Calculated properties

SrMgIn2 (space group Fm-3m) by mBEEF → mean atomic volume 27.9 A^3/atom
zinc silicide Zn4Si (space group Im-3m, No. 229) by HISS → mean atomic volume 18.3 A^3/atom
Rb2LaBiTe3S (space group Pm) by DFT-LDA → mean atomic volume 35.3 A^3/atom
YZnNS (space group R-3m, No. 166) by DFT-LDA → mean atomic volume 16.4 A^3/atom
Ti2Co2NiAl (space group P2/m) by DFT (PBEsol) → mean atomic volume 12.4 A^3/atom
AgCu (space group Pm-3m) by PET-OMat-S (machine-learned potential) → mean atomic volume 14.8 A^3/atom
Cd2STe (space group Pmn2_1, No. 31), at 1.5 GPa by hybrid DFT (HSE06) → mean atomic volume 29.1 A^3/atom
Mg2H2O3 (space group P-3m1, No. 164), -2% uniaxial strain along [11-20] by rVV10 → mean atomic volume 8.6 A^3/atom
Ca2SnO4 (space group Pbam), -1.5% biaxial strain in the (001) plane by hybrid DFT (HSE06) → mean atomic volume 12.7 A^3/atom; vs expt.: unstrained Ca2SnO4 (Pbam): volume = 13.02 Å³/atom (diffraction)
In5P2As3 (space group Cm, No. 8), at 6 GPa by GFN1-xTB (tight binding) → mean atomic volume 25.2 A^3/atom
Rh2CuGe (space group P4/mmm) by PET-OMat-S (machine-learned potential) → mean atomic volume 13.5 A^3/atom
Zr-Zn-Al compound ZrZnAl2 (space group P4/mmm, No. 123) by optB88-vdW → mean atomic volume 17.0 A^3/atom